Computed values

| Formula | Symmetry | Case | lab value | Method | Atomic volume [Å³/atom] |
|---|---|---|---|---|---|
| W3MoS4Se4 | P-6m2 | - | - | PBE+D3(BJ) | 19 |
| ZrAl2SrO6 | R32, rhombohedral | - | - | PBEsol | 10 |
| BiLi2AsF12 | P-1, triclinic | - | - | PBE+D3 | 13 |
| B1 InN | - | - | InN (P63mc): volume = 15.39 Å³/atom (diffraction) | LDA | 12 |
| Zr3NbO8 | I4/mmm, tetragonal | - | - | r2SCAN | 11 |
| Sn2GeSiO8 | I-4, tetragonal | - | - | rigid-ion Morse (force field) | 10 |
| ordered Ge0.5Si0.5O2 | Imm2, orthorhombic | under 7.5 GPa pressure | - | PET-MAD-S 1.6 (machine-learned potential) | 16 |
| tetrataenite (NiFe) | - | +1% (001) biaxial strain | unstrained NiFe (P4/mmm): volume = 11.49 Å³/atom (diffraction) | PET-OMat-S (machine-learned potential) | 11 |
| CuTe2Cl | P2_1/c, monoclinic | - | volume = 27.39 Å³/atom (diffraction) | PBE+D3(BJ) | 26 |
| TiO2 (anatase) | - | -1.2% (001) biaxial strain | unstrained TiO2 (I41/amd): volume = 11.36 Å³/atom (diffraction) | PET-OMAD-S (machine-learned potential) | 11 |
| Nb3AlC2 | P63/mmc | - | - | r2SCAN | 13 |
| CdPbTe2 | P3m1, trigonal | - | - | LDA | 38 |
| Rh2O3(II)-type In2O3 | - | - | In2O3 (R-3c): volume = 12.61 Å³/atom (diffraction) | PBE | 13 |
| Al6Ti3Hf3C10 | P3m1, trigonal | under 10 GPa pressure | - | PET-OMat-S (machine-learned potential) | 11 |
| Sn3In | Fm-3m, cubic | uniaxial [111] strain of -0.8% | - | r2SCAN | 27 |
| AlSrGeH | P3m1, trigonal | - | - | PBEsol | 19 |